Relaxed structures from a DFT study of interstitial Ti in GeSe2 (I-42d)

They can include metastable forms and reference structures, such as a clean host or a free molecule. Learned potentials proposed many of the starting structures, and made any amorphous part.

A periodic cell (Ge16Se32Ti, charge +3, net moment 1 μB), relaxed in DD-RSH-CAM:
49
Lattice="-11.5864 0 0 0 -11.5864 0 -5.7932 -5.7932 9.6418" pbc="T T T"
Se -1.046 -7.493 0.978
Se -4.745 -4.101 0.962
Se -1.352 -1.461 1.148
Se -10 -10.227 1.193
Se -4.441 -10.124 1.173
Se -7.397 -7.214 1.221
Se -9.984 -4.389 1.237
Se -7.372 -1.367 1.169
Ti -2.892 -5.79 1.393
Ge -5.856 -8.64 2.313
Ge -11.522 -2.937 2.298
Ge -11.375 -8.896 2.53
Ge -5.999 -2.687 2.518
Se -13.14 -4.423 3.349
Se -4.241 -7.157 3.365
Se -4.308 -13.011 3.512
Se -13.072 -10.162 3.514
Se -10.209 -13.116 3.649
Se -7.152 -10.049 3.673
Se -10.128 -7.328 3.734
Se -7.229 -4.258 3.732
Ge -14.382 -8.612 4.702
Ge -2.997 -2.978 4.694
Ge -8.752 -14.474 4.917
Ge -8.631 -8.705 4.938
Se -13.063 -13.119 5.784
Se -4.319 -10.06 5.792
Se -12.994 -7.173 5.921
Se -4.374 -4.406 5.932
Se -7.293 -13.038 6.132
Se -10.101 -10.154 6.131
Se -7.234 -7.271 6.147
Se -10.137 -4.35 6.109
Ge -14.489 -11.595 6.904
Ge -14.476 -5.794 7.152
Ge -8.694 -11.59 7.331
Ge -8.678 -5.786 7.294
Se -15.935 -12.983 8.142
Se -13.043 -10.206 8.138
Se -7.183 -15.952 8.446
Se -13.062 -15.932 8.351
Se -15.9 -7.235 8.351
Se -10.156 -7.194 8.472
Se -9.956 -12.928 8.902
Se -7.414 -10.25 8.893
Ge -17.116 -11.565 9.562
Ge -11.852 -11.618 9.555
Ge -17.293 -5.801 9.597
Ge -11.664 -5.77 9.601

A periodic cell (Ge16Se32Ti, charge +2, net moment 2 μB), relaxed in DD-RSH-CAM:
49
Lattice="-11.5864 0 0 0 -11.5864 0 -5.7932 -5.7932 9.6418" pbc="T T T"
Ge -5.955 -11.37 0.129
Ge -11.422 -6.016 0.146
Se -4.251 -4.307 1.058
Se -7.228 -1.472 1.146
Se -1.541 -1.486 1.082
Se -10.151 -4.324 1.157
Se -10.229 -10.183 1.303
Se -7.144 -7.205 1.256
Se -4.404 -10.129 1.359
Se -1.387 -7.272 1.363
Ge -11.662 -2.952 2.333
Ge -5.711 -2.845 2.311
Ge -5.785 -8.631 2.545
Ge -11.584 -8.735 2.581
Se -10.184 -13.052 3.429
Se -7.182 -4.332 3.408
Se -4.306 -13.043 3.575
Se -13.079 -4.351 3.576
Se -7.239 -10.077 3.738
Se -13.01 -10.135 3.796
Se -10.133 -7.27 3.763
Se -4.348 -7.238 3.757
Ge -8.67 -2.894 4.546
Ge -2.902 -2.905 4.808
Ge -14.499 -8.696 4.938
Ge -8.678 -8.675 4.95
Se -7.267 -13.058 5.779
Se -10.075 -4.299 5.794
Se -13.045 -13.061 5.995
Se -4.352 -4.33 5.994
Se -4.319 -10.189 6.102
Se -13.102 -7.226 6.132
Se -10.008 -10.006 6.443
Se -7.338 -7.372 6.459
Ge -8.666 -11.833 7.184
Ge -8.691 -5.548 7.194
Ge -14.469 -11.668 7.256
Ge -14.518 -5.713 7.268
Se -6.935 -10.561 8.229
Se -10.443 -6.823 8.201
Se -12.998 -10.232 8.428
Se -13.17 -15.793 8.509
Se -7.283 -15.791 8.495
Se -15.781 -13.173 8.536
Se -10.088 -13.168 8.478
Se -15.968 -7.135 8.476
Ti -8.684 -8.687 8.692
Ge -5.86 -17.306 9.628
Ge -11.523 -11.646 9.588

A periodic cell (Ge16Se32Ti, charge +1, net moment 1 μB), relaxed in DD-RSH-CAM:
49
Lattice="-11.5864 0 0 0 -11.5864 0 -5.7932 -5.7932 9.6418" pbc="T T T"
Ge -5.743 -5.864 0.032
Ge -0.062 -11.5 0.069
Ge -5.933 -11.384 0.117
Ge -11.44 -6.004 0.106
Se -4.176 -4.27 1.041
Se -10.183 -4.316 1.133
Se -1.64 -1.526 1.067
Se -7.234 -7.302 1.248
Se -7.208 -1.463 1.165
Se -10.151 -10.074 1.279
Se -4.396 -10.137 1.368
Se -1.381 -7.253 1.363
Ge -11.707 -2.939 2.302
Ge -5.681 -2.869 2.29
Ge -5.819 -8.658 2.539
Ge -11.547 -8.701 2.573
Se -10.184 -13.057 3.389
Se -7.193 -4.352 3.354
Se -4.333 -13.061 3.617
Se -13.062 -4.358 3.601
Se -4.363 -7.258 3.737
Se -12.996 -10.114 3.763
Se -7.237 -10.093 3.778
Se -10.146 -7.25 3.822
Ge -8.661 -2.901 4.507
Ge -2.894 -2.914 4.816
Ge -14.491 -8.695 4.925
Ge -8.68 -8.675 4.989
Se -7.252 -13.057 5.71
Se -10.06 -4.283 5.789
Se -13.042 -13.059 5.999
Se -4.341 -4.332 6.016
Se -4.316 -10.182 6.093
Se -13.082 -7.229 6.112
Se -10.027 -9.996 6.489
Se -7.325 -7.358 6.482
Ge -8.671 -11.85 7.16
Ge -8.682 -5.536 7.207
Ge -14.462 -11.655 7.257
Ge -14.513 -5.738 7.275
Se -6.953 -10.56 8.193
Se -10.434 -6.828 8.18
Se -13.172 -15.81 8.512
Se -7.274 -15.79 8.504
Se -15.784 -13.171 8.513
Se -10.091 -13.145 8.487
Se -13.002 -10.246 8.454
Se -15.968 -7.121 8.501
Ti -8.689 -8.696 8.707

A periodic cell (Ge16Se32Ti, net moment 2 μB), relaxed in DD-RSH-CAM:
49
Lattice="-11.5864 0 0 0 -11.5864 0 -5.7932 -5.7932 9.6418" pbc="T T T"
Ge -11.415 -11.465 0.082
Se -4.524 -10.077 1.017
Se -7.26 -7.22 1.038
Se -10.162 -4.368 1.017
Se -4.393 -4.366 1.131
Se -7.282 -1.484 1.16
Se -1.286 -7.378 1.343
Se -1.253 -1.268 1.435
Se -10.081 -10.239 1.539
Ge -5.878 -8.637 2.324
Ge -11.535 -3.019 2.341
Ge -5.819 -2.926 2.352
Ge -11.454 -8.53 2.941
Se -2.328 -10.286 3.307
Se -4.333 -13.024 3.442
Se -9.913 -13.281 3.471
Se -9.699 -6.917 3.48
Se -7.234 -10.032 3.648
Se -4.529 -7.214 3.615
Se -7.218 -4.402 3.586
Se -13.009 -4.346 3.585
Ti -11.536 -11.172 3.779
Ge -2.886 -2.838 4.677
Ge -3.17 -8.759 4.785
Ge -8.595 -8.473 4.8
Ge -8.557 -3.015 4.921
Se -13.151 -7.344 5.83
Se -7.218 -12.958 5.939
Se -13.063 -12.921 5.888
Se -10.123 -10.037 5.896
Se -4.302 -4.303 5.874
Se -10.015 -4.345 6.175
Se -4.506 -10.03 6.278
Se -7.175 -7.313 6.279
Ge -8.725 -11.582 7.141
Ge -14.506 -5.829 7.055
Ge -14.547 -11.536 7.185
Ge -8.598 -5.799 7.388
Se -13.089 -16.002 8.264
Se -10.189 -13.022 8.275
Se -13.029 -10.15 8.344
Se -15.891 -13.064 8.389
Se -15.949 -7.165 8.36
Se -7.277 -10.255 8.466
Se -10.126 -7.211 8.495
Se -7.221 -15.911 8.62
Ge -11.588 -11.59 9.532
Ge -5.824 -11.732 9.638
Ge -11.702 -5.812 9.559

A periodic cell (Ge16Se32Ti, charge -1, net moment 1 μB), relaxed in DD-RSH-CAM with forces of up to 0.10 eV/Å left:
49
Lattice="-11.5864 0 0 0 -11.5864 0 -5.7932 -5.7932 9.6418" pbc="T T T"
Ge -5.918 -11.536 0.111
Ge -11.54 -11.472 0.526
Se -9.862 -9.632 1.002
Se -4.317 -4.467 0.988
Se -1.845 -2.045 0.971
Se -1.267 -7.069 1.132
Se -7.272 -1.554 1.164
Se -4.503 -10.163 1.381
Se -7.379 -7.213 1.372
Se -10.058 -4.395 1.391
Ge -11.346 -8.49 2.329
Ge -11.786 -3.093 2.322
Ge -5.747 -2.941 2.314
Ge -5.909 -8.648 2.531
Se -10.337 -13.089 3.447
Se -12.853 -10.013 3.353
Se -4.384 -13.138 3.608
Se -4.313 -7.243 3.556
Se -7.233 -4.222 3.62
Se -10.132 -7.112 3.845
Se -13.047 -4.47 3.787
Se -7.267 -10.053 3.862
Ge -14.332 -8.669 4.636
Ge -8.751 -14.318 4.776
Ge -2.937 -2.984 4.838
Ge -8.787 -8.645 5.011
Se -4.17 -10.198 5.685
Se -13.047 -13.049 5.864
Se -13.086 -7.266 6.04
Se -10.024 -4.35 5.963
Se -7.487 -12.821 6.092
Se -4.368 -4.33 6.132
Se -10.145 -9.968 6.409
Se -7.351 -7.402 6.468
Ge -14.432 -11.581 7.075
Ge -14.57 -5.853 7.306
Ge -8.574 -5.546 7.384
Ge -8.878 -11.735 7.745
Se -6.381 -10.071 8.008
Se -10.599 -13.318 8.312
Se -10.247 -6.993 8.339
Se -13.01 -15.965 8.361
Se -15.722 -13.044 8.366
Se -13.086 -10.207 8.434
Se -7.15 -15.818 8.595
Ti -8.611 -9.179 8.625
Se -15.946 -7.116 8.65
Ge -11.745 -11.765 9.613
Ge -17.103 -11.552 9.576

A periodic cell (Ge16Se32Ti, charge -2), relaxed in DD-RSH-CAM:
49
Lattice="-11.5864 0 0 0 -11.5864 0 -5.7932 -5.7932 9.6418" pbc="T T T"
Ge -5.796 -5.621 0.041
Ge -11.45 -0.139 0.002
Ge -11.405 -5.668 0.657
Se -9.82 -3.838 0.889
Se -4.521 -10.08 0.963
Se -7.387 -1.427 0.972
Se -7.242 -7.129 1.145
Se -1.682 -7.839 1.293
Se -4.447 -4.15 1.333
Se -1.252 -1.554 1.325
Se -10.259 -10.315 1.439
Ge -5.914 -8.711 2.283
Ge -5.979 -2.665 2.424
Ge -11.213 -2.879 2.465
Ge -11.953 -9.287 2.776
Ti -12.066 -6.747 3.051
Se -13.636 -10.766 3.543
Se -7.344 -10.081 3.549
Se -9.669 -6.915 3.489
Se -4.485 -7.458 3.645
Se -7.354 -4.177 3.624
Se -4.935 -12.72 3.781
Se -12.366 -4.464 3.795
Se -10.115 -12.941 3.902
Ge -3.011 -2.65 4.263
Ge -3.107 -9.05 4.735
Ge -8.645 -8.564 4.821
Ge -8.592 -14.342 5.019
Se -13.104 -7.365 5.504
Se -4.376 -4.331 5.584
Se -13.348 -13.176 6.149
Se -9.995 -10.068 6.083
Se -7.153 -7.248 6.1
Se -7.164 -12.955 6.295
Se -4.463 -10.119 6.328
Se -9.966 -4.21 6.272
Ge -14.553 -5.69 6.79
Ge -8.601 -5.827 7.286
Ge -14.603 -11.691 7.394
Ge -8.576 -11.465 7.45
Se -13.026 -15.981 8.059
Se -15.776 -7.176 8.189
Se -13.071 -10.129 8.376
Se -10.146 -7.223 8.409
Se -7.154 -16.073 8.543
Se -10.202 -12.849 8.456
Se -16.011 -12.929 8.807
Se -7.193 -10.186 8.845
Ge -11.718 -5.794 9.453

A periodic cell (Ge16Se32Ti, charge -3, net moment 1 μB), relaxed in DD-RSH-CAM:
49
Lattice="-11.5864 0 0 0 -11.5864 0 -5.7932 -5.7932 9.6418" pbc="T T T"
Ge -5.867 -5.767 0.024
Ge -11.626 -5.802 0.399
Se -10.194 -10.141 0.803
Se -1.595 -1.621 0.852
Se -7.028 -1.537 0.993
Se -7.295 -7.243 1.159
Se -4.371 -4.408 1.216
Se -4.323 -10.088 1.3
Se -1.393 -7.448 1.522
Se -10.421 -4.229 1.655
Ge -11.492 -9.093 2.438
Ge -5.75 -2.915 2.389
Ge -5.799 -8.566 2.455
Ge -11.979 -2.618 2.721
Se -9.341 -12.528 3.051
Se -7.254 -10.239 3.314
Se -12.662 -10.8 3.535
Se -13.49 -4.378 3.499
Se -4.459 -13.04 3.722
Se -7.243 -4.221 3.665
Se -10.175 -7.617 3.757
Se -4.739 -7.041 3.831
Ge -2.858 -8.552 4.407
Ge -8.502 -14.025 4.615
Ti -11.21 -12.496 4.673
Ge -8.613 -9.03 4.802
Ge -3.12 -3.01 4.891
Se -10.428 -14.751 5.637
Se -4.323 -10.025 5.92
Se -13.127 -7.137 5.951
Se -10.072 -10.486 6.138
Se -7.036 -12.985 6.2
Se -13.299 -13.192 6.269
Se -7.322 -7.881 6.305
Se -4.447 -4.302 6.313
Ge -8.811 -5.888 6.606
Ge -14.65 -11.399 7.249
Ge -14.473 -5.829 7.28
Ge -8.583 -11.806 7.473
Se -7.305 -16.158 8.092
Se -12.982 -10.117 8.327
Se -10.079 -7.172 8.3
Se -15.927 -7.292 8.425
Se -13.01 -15.972 8.511
Se -10.162 -13.1 8.674
Se -15.908 -12.84 8.666
Se -7.337 -10.289 8.768
Ge -5.957 -5.888 9.455
Ge -11.406 -5.774 9.558

A periodic cell (Ge16Se32Ti, charge -4), relaxed in DD-RSH-CAM with forces of up to 0.11 eV/Å left:
49
Lattice="-11.5864 0 0 0 -11.5864 0 -5.7932 -5.7932 9.6418" pbc="T T T"
Ge -5.833 -5.747 0.023
Ge -11.689 -5.684 0.285
Se -1.559 -1.649 0.793
Se -10.345 -10.034 1.062
Se -6.99 -1.556 1.069
Se -4.278 -10.123 1.204
Se -7.225 -7.257 1.151
Se -4.337 -4.444 1.278
Se -1.448 -7.187 1.404
Se -10.397 -4.184 1.55
Ge -5.736 -8.639 2.399
Ge -5.724 -2.958 2.457
Ge -11.967 -2.636 2.666
Ge -11.75 -8.85 2.776
Se -9.409 -12.498 3.064
Se -7.24 -10.197 3.345
Se -13.473 -4.379 3.512
Se -12.967 -11.369 3.611
Se -9.933 -7.283 3.595
Se -4.496 -7.216 3.731
Se -7.29 -4.251 3.664
Se -4.431 -13.063 3.758
Ge -2.751 -8.821 4.515
Ge -8.576 -14.055 4.596
Ti -11.35 -12.6 4.6
Ge -8.621 -8.83 4.709
Ge -3.057 -3.002 4.944
Se -10.496 -14.842 5.588
Se -10.122 -10.406 5.973
Se -4.338 -10.109 6.036
Se -13.126 -7.206 5.956
Se -7.108 -13.013 6.162
Se -7.24 -7.761 6.22
Se -4.416 -4.334 6.304
Se -13.236 -13.307 6.457
Ge -8.737 -5.815 6.607
Ge -8.62 -11.676 7.335
Ge -14.629 -11.492 7.323
Ge -14.464 -5.868 7.29
Se -7.285 -16.134 8.174
Se -10.047 -7.201 8.236
Se -13.019 -10.118 8.387
Se -10.178 -13.009 8.529
Se -15.926 -7.241 8.495
Se -13.005 -16.045 8.556
Se -7.347 -10.15 8.583
Se -15.955 -12.861 8.709
Ge -11.371 -5.851 9.541
Ge -5.906 -5.784 9.583

A periodic cell (Ge16Se32Ti, charge -2, net moment 2 μB), relaxed in DD-RSH-CAM with forces of up to 0.17 eV/Å left:
49
Lattice="-11.5864 0 0 0 -11.5864 0 -5.7932 -5.7932 9.6418" pbc="T T T"
Ge -11.517 -5.621 0.648
Se -4.467 -10.073 0.963
Se -9.825 -3.828 0.953
Se -7.338 -1.437 1.029
Se -7.204 -7.167 1.124
Se -1.67 -7.893 1.204
Se -1.28 -1.502 1.245
Se -4.433 -4.219 1.282
Se -10.259 -10.296 1.461
Ge -5.855 -8.707 2.294
Ge -11.239 -2.765 2.422
Ge -5.949 -2.774 2.406
Ge -11.98 -9.234 2.77
Ti -12.195 -6.646 3.067
Se -9.717 -6.897 3.396
Se -7.325 -10.054 3.532
Se -4.688 -12.829 3.618
Se -13.623 -10.765 3.603
Se -7.332 -4.226 3.645
Se -4.439 -7.432 3.663
Se -12.542 -4.238 3.76
Se -10.085 -12.892 3.875
Ge -3.053 -14.354 4.613
Ge -3.095 -9.051 4.767
Ge -8.674 -8.498 4.759
Ge -8.62 -14.363 4.981
Se -13.084 -7.39 5.592
Se -4.396 -4.442 5.727
Se -10.008 -10.042 6.011
Se -7.159 -7.252 6.091
Se -13.325 -13.172 6.247
Se -7.167 -12.969 6.207
Se -9.993 -4.242 6.223
Se -4.478 -10.133 6.329
Ge -14.499 -5.809 6.907
Ge -8.568 -11.431 7.346
Ge -8.595 -5.826 7.262
Ge -14.648 -11.661 7.464
Se -13.03 -16.027 8.151
Se -10.165 -12.86 8.35
Se -15.823 -7.206 8.259
Se -13.051 -10.141 8.389
Se -10.11 -7.252 8.403
Se -7.163 -16.02 8.474
Se -7.239 -10.143 8.76
Se -16.045 -12.903 8.85
Ge -11.65 -5.827 9.494
Ge -11.561 -11.482 9.627
Ge -17.264 -5.842 9.638

A periodic cell (Ge16Se32Ti, charge -3, net moment 3 μB), relaxed in DD-RSH-CAM:
49
Lattice="-11.5864 0 0 0 -11.5864 0 -5.7932 -5.7932 9.6418" pbc="T T T"
Ge -5.818 -5.784 0.06
Ge -11.64 -5.692 0.385
Se -10.263 -10.153 0.841
Se -1.649 -1.583 0.881
Se -7.016 -1.552 0.975
Se -4.287 -10.164 1.149
Se -7.204 -7.267 1.23
Se -4.355 -4.417 1.28
Se -1.402 -7.352 1.443
Se -10.426 -4.152 1.649
Ge -11.515 -8.951 2.401
Ge -5.73 -8.724 2.411
Ge -5.763 -2.916 2.414
Ge -11.99 -2.583 2.77
Se -9.357 -12.472 3.051
Se -7.285 -10.316 3.248
Se -12.822 -10.566 3.507
Se -13.487 -4.401 3.54
Se -4.386 -7.245 3.635
Se -4.45 -13.047 3.731
Se -10.112 -7.565 3.71
Se -7.263 -4.196 3.69
Ge -8.562 -13.98 4.611
Ti -11.319 -12.389 4.753
Ge -8.583 -9.042 4.756
Ge -2.859 -8.765 4.753
Ge -3.13 -3.027 4.91
Se -10.431 -14.749 5.664
Se -13.114 -7.218 6.049
Se -10.071 -10.393 6.132
Se -4.399 -10.114 6.082
Se -7.211 -7.791 6.105
Se -7.063 -12.958 6.192
Se -13.308 -13.197 6.285
Se -4.479 -4.346 6.294
Ge -8.805 -5.873 6.513
Ge -14.517 -5.836 7.301
Ge -8.587 -11.732 7.437
Ge -14.63 -11.501 7.36
Se -7.342 -16.153 8.059
Se -10.064 -7.243 8.171
Se -12.991 -10.154 8.391
Se -12.988 -16.021 8.469
Se -15.947 -7.284 8.482
Se -10.13 -13.068 8.643
Se -7.339 -10.203 8.721
Se -15.946 -12.855 8.757
Ge -11.378 -5.869 9.465
Ge -6.028 -5.878 9.452

A periodic cell (Ge16Se32Ti, charge -3, net moment 1 μB), relaxed in DD-RSH-CAM with forces of up to 0.13 eV/Å left:
49
Lattice="-11.5864 0 0 0 -11.5864 0 -5.7932 -5.7932 9.6418" pbc="T T T"
Ge -5.824 -5.783 0.052
Ge -11.636 -5.714 0.395
Se -10.246 -10.156 0.83
Se -1.625 -1.596 0.908
Se -7.032 -1.537 0.978
Se -4.294 -10.159 1.172
Se -7.225 -7.255 1.222
Se -4.357 -4.398 1.251
Se -1.41 -7.367 1.455
Se -10.404 -4.18 1.65
Ge -11.503 -8.964 2.386
Ge -5.745 -8.701 2.41
Ge -5.76 -2.905 2.396
Ge -11.949 -2.595 2.784
Se -9.387 -12.453 3.073
Se -7.279 -10.308 3.262
Se -12.788 -10.606 3.462
Se -13.475 -4.402 3.53
Se -4.415 -7.238 3.65
Se -4.443 -13.046 3.724
Se -10.135 -7.569 3.721
Se -7.257 -4.19 3.67
Ge -8.576 -14.008 4.611
Ti -11.306 -12.376 4.736
Ge -14.418 -8.771 4.715
Ge -8.591 -9.033 4.758
Ge -3.123 -3.031 4.893
Se -10.435 -14.763 5.683
Se -13.128 -7.206 6.049
Se -10.062 -10.393 6.15
Se -4.405 -10.094 6.078
Se -7.223 -7.817 6.139
Se -7.054 -12.976 6.173
Se -13.327 -13.182 6.284
Se -4.474 -4.315 6.303
Ge -8.791 -5.868 6.523
Ge -14.516 -5.823 7.299
Ge -8.578 -11.76 7.434
Ge -14.659 -11.485 7.359
Se -7.331 -16.146 8.075
Se -10.067 -7.225 8.181
Se -12.999 -10.155 8.381
Se -12.996 -16.003 8.478
Se -15.947 -7.277 8.475
Se -10.144 -13.076 8.63
Se -7.335 -10.229 8.725
Se -15.947 -12.868 8.76
Ge -6.022 -5.882 9.463
Ge -11.386 -5.85 9.471

A periodic cell (Ge16Se32Ti, charge -1, net moment 1 μB), relaxed in DD-RSH-CAM:
49
Lattice="-11.5864 0 0 0 -11.5864 0 -5.7932 -5.7932 9.6418" pbc="T T T"
Ge -11.364 -5.717 0.075
Ge -6.022 -11.377 0.175
Se -4.016 -4.701 0.802
Se -10.204 -10.196 1.138
Se -1.502 -1.525 1.098
Se -1.328 -7.155 1.191
Se -7.37 -1.327 1.249
Se -4.458 -10.102 1.38
Se -7.188 -7.102 1.43
Se -10.039 -4.386 1.504
Ge -5.74 -2.962 2.159
Ge -11.518 -8.652 2.373
Ge -11.605 -2.908 2.426
Ge -5.839 -8.627 2.586
Se -7.262 -4.269 3.537
Se -10.228 -13.005 3.626
Se -4.473 -13.027 3.57
Se -12.947 -10.059 3.582
Se -10.022 -7.317 3.645
Se -13.164 -4.27 3.552
Se -4.317 -7.241 3.731
Se -7.186 -10.1 3.861
Ge -8.627 -14.384 4.749
Ge -3.032 -14.413 4.753
Ge -14.374 -8.655 4.831
Ge -8.77 -8.786 5.011
Se -10.139 -4.306 5.819
Se -13.09 -13.084 5.933
Se -4.181 -10.178 5.926
Se -7.329 -12.987 6.04
Se -4.373 -4.335 5.995
Se -13.04 -7.199 6.111
Se -7.434 -7.33 6.388
Se -9.99 -10.064 6.529
Ge -14.407 -11.617 7.227
Ge -8.805 -5.584 7.222
Ge -14.52 -5.721 7.252
Ge -8.671 -11.975 7.857
Se -10.651 -13.5 8.118
Se -6.455 -10.085 8.149
Se -13.093 -15.792 8.395
Se -16.01 -7.212 8.353
Se -10.421 -6.906 8.359
Se -7.31 -15.85 8.469
Se -15.765 -13.022 8.548
Se -12.97 -10.28 8.511
Ti -8.643 -8.84 8.603
Ge -11.503 -11.874 9.514
Ge -5.872 -5.797 9.561

A periodic cell (Ge16Se32Ti, charge +1, net moment 1 μB), relaxed in DD-RSH-CAM:
49
Lattice="-11.5864 0 0 0 -11.5864 0 -5.7932 -5.7932 9.6418" pbc="T T T"
Ge -5.963 -11.416 0.116
Ge -11.406 -6.007 0.08
Ge -11.592 -11.417 0.25
Se -4.269 -4.353 1.066
Se -10.174 -4.332 1.139
Se -1.688 -1.696 1.064
Se -7.24 -1.51 1.142
Se -9.966 -9.84 1.228
Se -7.216 -7.274 1.223
Se -4.435 -10.164 1.371
Se -1.325 -7.237 1.365
Ge -11.774 -3.042 2.304
Ge -5.724 -2.88 2.317
Ge -5.813 -8.637 2.536
Ge -11.435 -8.647 2.57
Se -10.277 -13.098 3.351
Se -7.232 -4.355 3.384
Se -4.359 -13.091 3.633
Se -12.92 -10.105 3.685
Se -4.301 -7.245 3.666
Se -13.08 -4.448 3.666
Se -7.22 -10.035 3.83
Se -10.131 -7.181 3.909
Ge -8.732 -2.896 4.5
Ge -2.915 -2.961 4.82
Ge -14.436 -8.699 4.85
Ge -8.66 -8.616 5.035
Se -7.329 -13.022 5.687
Se -10.06 -4.291 5.838
Se -13.051 -13.064 5.945
Se -4.289 -10.167 6.004
Se -4.364 -4.346 6.044
Se -13.089 -7.236 6.099
Se -10.031 -9.993 6.47
Se -7.314 -7.352 6.557
Ge -8.707 -11.854 7.167
Ge -14.461 -11.644 7.187
Ge -14.552 -5.783 7.291
Ge -8.622 -5.47 7.271
Se -6.956 -10.582 8.163
Se -10.402 -6.802 8.185
Se -15.786 -13.155 8.431
Se -13.013 -10.241 8.419
Se -13.145 -15.846 8.458
Se -7.229 -15.722 8.536
Se -10.11 -13.188 8.485
Se -15.983 -7.095 8.576
Ti -8.716 -8.709 8.758
Ge -11.569 -11.679 9.602

A periodic cell (Ge16Se32Ti, charge +1, net moment 1 μB), relaxed in HSE06:
49
Lattice="-11.5864 0 0 0 -11.5864 0 -5.7932 -5.7932 9.6418" pbc="T T T"
Ge -5.957 -11.409 0.129
Ge -11.412 -6.015 0.093
Ge -11.613 -11.454 0.251
Se -4.243 -4.292 1.024
Se -1.75 -1.725 1.046
Se -10.176 -4.333 1.147
Se -9.988 -9.864 1.217
Se -7.206 -7.26 1.224
Se -7.25 -1.494 1.157
Se -4.424 -10.153 1.376
Se -1.341 -7.243 1.369
Ge -11.786 -3.035 2.293
Ge -5.713 -2.856 2.314
Ge -5.805 -8.63 2.536
Ge -11.448 -8.662 2.561
Se -10.28 -13.089 3.35
Se -7.212 -4.349 3.387
Se -4.355 -13.072 3.647
Se -12.925 -10.117 3.693
Se -4.31 -7.239 3.691
Se -13.079 -4.451 3.665
Se -7.22 -10.047 3.805
Se -10.135 -7.188 3.886
Ge -8.732 -2.894 4.499
Ge -2.91 -2.957 4.819
Ge -14.434 -8.701 4.858
Ge -8.66 -8.624 5.007
Se -7.327 -13.015 5.692
Se -10.069 -4.306 5.826
Se -13.05 -13.065 5.959
Se -4.29 -10.169 6.013
Se -4.361 -4.341 6.044
Se -13.085 -7.228 6.096
Se -10.024 -9.966 6.48
Se -7.326 -7.381 6.564
Ge -8.698 -11.828 7.17
Ge -14.463 -11.646 7.202
Ge -14.55 -5.78 7.295
Ge -8.633 -5.492 7.266
Se -6.932 -10.561 8.171
Se -10.401 -6.834 8.213
Se -15.786 -13.167 8.445
Se -13.011 -10.236 8.424
Se -13.139 -15.842 8.463
Se -7.242 -15.746 8.535
Se -10.083 -13.171 8.493
Se -15.979 -7.108 8.568
Ti -8.698 -8.725 8.703
Ge -11.549 -11.66 9.608

A periodic cell (Ge16Se32Ti, charge -3, atomic moments summing to 0.8 μB), relaxed in r2SCAN+rVV10 with forces of up to 0.10 eV/Å left:
49
Lattice="-11.5864 0 0 0 -11.5864 0 -5.7932 -5.7932 9.6418" pbc="T T T"
Ge -5.864 -5.767 0.021
Ge -11.628 -5.777 0.402
Se -10.177 -10.132 0.805
Se -1.623 -1.605 0.864
Se -7.039 -1.545 1.019
Se -7.306 -7.247 1.164
Se -4.337 -4.406 1.197
Se -4.297 -10.111 1.313
Se -1.428 -7.423 1.505
Se -10.388 -4.212 1.66
Ge -11.527 -9.087 2.426
Ge -5.728 -2.932 2.399
Ge -5.786 -8.57 2.456
Ge -11.979 -2.608 2.729
Se -9.376 -12.497 3.069
Se -7.247 -10.26 3.329
Se -12.681 -10.84 3.547
Se -13.482 -4.393 3.498
Se -7.218 -4.279 3.649
Se -4.448 -13.02 3.729
Se -10.192 -7.595 3.744
Se -4.688 -7.036 3.813
Ge -2.836 -8.579 4.425
Ge -8.5 -14.059 4.597
Ti -11.22 -12.471 4.676
Ge -8.621 -9.013 4.795
Ge -3.116 -3.016 4.898
Se -10.452 -14.756 5.607
Se -4.355 -10.027 5.912
Se -13.093 -7.145 5.952
Se -10.086 -10.48 6.145
Se -7.041 -12.963 6.177
Se -13.27 -13.202 6.282
Se -7.298 -7.848 6.276
Se -4.462 -4.302 6.327
Ge -8.829 -5.874 6.604
Ge -14.658 -11.403 7.238
Ge -14.471 -5.842 7.277
Ge -8.581 -11.795 7.487
Se -7.319 -16.137 8.098
Se -13.007 -10.1 8.343
Se -10.083 -7.204 8.29
Se -15.935 -7.313 8.427
Se -13.001 -15.971 8.511
Se -10.162 -13.128 8.675
Se -15.921 -12.846 8.667
Se -7.327 -10.245 8.757
Ge -5.961 -5.883 9.458
Ge -11.4 -5.792 9.564

A periodic cell (Ge16Se32Ti, net moment 2 μB), relaxed in HSE06:
49
Lattice="-11.5864 0 0 0 -11.5864 0 -5.7932 -5.7932 9.6418" pbc="T T T"
Ge -11.46 -5.899 0.095
Se -4.456 -10.238 1.02
Se -7.198 -7.19 1.059
Se -10.113 -4.266 1.123
Se -4.362 -4.218 1.051
Se -1.46 -1.356 1.053
Se -1.326 -7.238 1.353
Se -10.074 -10.216 1.454
Se -7.409 -1.338 1.46
Ge -5.817 -8.722 2.237
Ge -11.632 -2.892 2.314
Ge -5.851 -2.842 2.359
Ge -11.492 -8.695 2.565
Se -4.399 -7.308 3.449
Se -4.336 -13.046 3.528
Se -7.266 -10.07 3.528
Se -13.089 -4.334 3.461
Se -7.194 -4.374 3.569
Se -10.185 -13.157 3.659
Se -13.02 -10.11 3.672
Se -10.111 -7.212 3.79
Ge -3.007 -8.707 4.741
Ge -2.9 -2.902 4.721
Ge -8.722 -3.051 4.824
Ge -8.515 -8.57 4.895
Se -7.273 -13.047 5.83
Se -13.202 -7.181 5.841
Se -4.373 -4.322 5.87
Se -13.076 -13.056 5.956
Se -4.39 -10.173 5.977
Se -9.973 -4.512 6.169
Se -9.943 -9.927 6.277
Se -7.149 -7.369 6.354
Ge -14.564 -5.74 7.144
Ge -8.643 -11.698 7.164
Ge -14.512 -11.618 7.169
Ge -8.533 -5.679 7.74
Se -11.013 -7.397 8.141
Se -6.828 -15.623 8.307
Se -7.029 -10.362 8.292
Se -13.027 -10.125 8.262
Se -13.218 -15.9 8.438
Se -15.917 -13.092 8.405
Se -10.11 -13.038 8.406
Se -15.919 -7.136 8.469
Ti -8.633 -8.251 8.579
Ge -11.572 -11.524 9.495
Ge -17.293 -17.173 9.623
Ge -11.858 -5.856 9.615
